Compound & Symmetry & System & expt. & Theory & Calculated energy gap [eV] \\
\hline
GaAl₂N₃ & Immm & under biaxial strain of -0.75% in the (010) plane & GaAl2N3 (alloy, P63mc): band gap = 4.87 eV (film, optical transmittance and reflectance) & HSEsol & 4.07 \\
Rb2TiCl2Br4 & C2/m & - & - & mTASK & 2.64 \\
GdScO₂ & R3̄m & under 4 GPa pressure & - & SCAN+rVV10 & 0.00 \\
AuSnSb2 & Cmmm & at 1 GPa & - & r²SCAN & 0.00 \\
Hf₄GaPbAs₆ & I4̄2m & - & - & HSE06 & 0.00 \\
Li₂H₆S₃O & Cm & - & - & r²SCAN & 4.06 \\
AlB₃N₄ & P4̄m2 & - & - & SG4 & 3.05 \\
ordered SnMnS₁.₅Te₀.₅ & Pm & - & - & HSE06 & 1.55 \\